Simulation summary

- Cr<sub>2</sub>SSe<sub>3</sub> in No. 156: r2SCAN+rVV10 volume per atom 19.5 Å^3/atom
- N<sub>4</sub>NpSr<sub>4</sub> in No. 12: r2SCAN+rVV10 volume per atom 22.2 Å^3/atom
- AuCuTe<sub>4</sub> in No. 13: r2SCAN+rVV10 volume per atom 26.7 Å^3/atom
- Al<sub>2</sub>CNiZr<sub>3</sub> in No. 227: r2SCAN meta-GGA volume per atom 15.9 Å^3/atom
- Ni<sub>3</sub>Pd<sub>2</sub>Pt<sub>3</sub> in No. 12: r2SCAN meta-GGA volume per atom 13.8 Å^3/atom
- Cs2Au2SnS4 in Fddd: r2SCAN+rVV10 volume per atom 29.6 Å^3/atom; vs experiment: volume = 29.98 Å³/atom (diffraction)
- AsFeSe in No. 10: r2SCAN meta-GGA volume per atom 16.2 Å^3/atom
- CoIrMn<sub>2</sub> in No. 119: r2SCAN meta-GGA volume per atom 13.1 Å^3/atom
- RbScP2S6 in Fdd2: r2SCAN+rVV10 volume per atom 28.8 Å^3/atom
- PdRuSc<sub>6</sub> in No. 139: r2SCAN meta-GGA volume per atom 21.1 Å^3/atom
- LBO (LiB3O5) in Pna21: r2SCAN meta-GGA volume per atom 8.9 Å^3/atom; vs experiment: volume = 9.02 Å³/atom (148 K, diffraction)
- GaSc<sub>2</sub>Zn<sub>5</sub> in No. 63: r2SCAN meta-GGA volume per atom 16.8 Å^3/atom